Computed values

alpha-O (C2/m) was studied in r²SCAN+D3(BJ), where its calculated band gap equals 2.37 eV. Ni3NbTa (P4mm, #99) was studied in PBEsol, where its calculated band gap equals 0.00 eV. Nb3Ti3CN5 (P3m1, #156) was studied in HSE06, where its calculated band gap equals 0.00 eV. FeIrSe3 (Cmc21) was studied in HSE06, where its calculated band gap equals 0.00 eV. Within HSE12s, Al5NiAgRh (P3m1, #156) (at a pressure of 2 GPa) is found to have a calculated band gap of 0.00 eV. Within PBEsol+SOC, In2Al2STe3 (P3m1) (on the lattice of In2Ga2STe3) is found to have a calculated band gap of 0.34 eV. Within HLE16, HgRb2Cs2Sb2 (R-3m, #166) (at the lattice parameters of Cs2K2HgSb2) is found to have a calculated band gap of 1.74 eV. Within r²SCAN, Ni9YLa2 (R-3m, #166) is found to have a calculated band gap of 0.00 eV. Within PBEsol, Ni9TiZrY (R3m, #160) is found to have a calculated band gap of 0.00 eV. Within HSE06, Bi2FeCoO8 (Cmmm, #65) (at a pressure of 3 GPa) is found to have a calculated band gap of 0.00 eV. Hg2Cd2MgS5 (R3m, #160) was studied in mBJ, where its calculated band gap equals 1.60 eV. CuLuO2 (R-3m, #166) (uniaxial [1-100] strain of -2.4%, laterally clamped) was studied in r²SCAN, where its calculated band gap equals 2.72 eV. ZrSe3 (Cmcm, #63) (at a pressure of 4.5 GPa) was studied in GFN1-xTB (tight binding), where its calculated band gap equals 0.00 eV. In experiments on ZrSe3 (ZrSe3 type, P21/m) at ambient pressure, the optical gap is 1.25 eV. VMgF6 (C2/m, #12) (biaxially strained by +2% in the (100) plane) was studied in HSE06, where its calculated band gap equals 3.12 eV. Within HISS, Pd3Co (Cmmm, #65) is found to have a calculated band gap of 0.00 eV. SnZrPb2O6 (Pm, #6) was studied in mBJ, where its calculated band gap equals 3.44 eV. Within WC, SnCdO3 (R-3c, #167) (biaxially strained by +2% in the (0001) plane) is found to have a calculated band gap of 0.55 eV. In the lab, unstrained SnCdO3 (Pnma) shows a band gap of 3.0 eV (powder). GaIn2BN4 (R3m, #160) was studied in PBEsol, where its calculated band gap equals 0.32 eV. Within PBEsol+DMFT, Ni9PtPd2 (P4/mmm, #123) is found to have a calculated band gap of 0.00 eV. Within r²SCAN, Ni2ZrBaSb2 (R3m, #160) (at the lattice parameters of CaZrNi2Sb2) is found to have a calculated band gap of 0.30 eV. PdFeS2 (P-6m2, #187) (at a pressure of 4 GPa) was studied in HISS, where its calculated band gap equals 0.00 eV. Hf2MoSe3Te3 (P3m1, #156) was studied in HSE06, where its calculated band gap equals 0.00 eV. Within LDA, SnThS3 (P21/m, #11) is found to have a calculated band gap of 0.90 eV. Within r²SCAN+rVV10, Sn3Zn6In2Sr4Ge5 (Fmm2, #42) (biaxially strained by -1.5% in the (001) plane) is found to have a calculated band gap of 0.00 eV.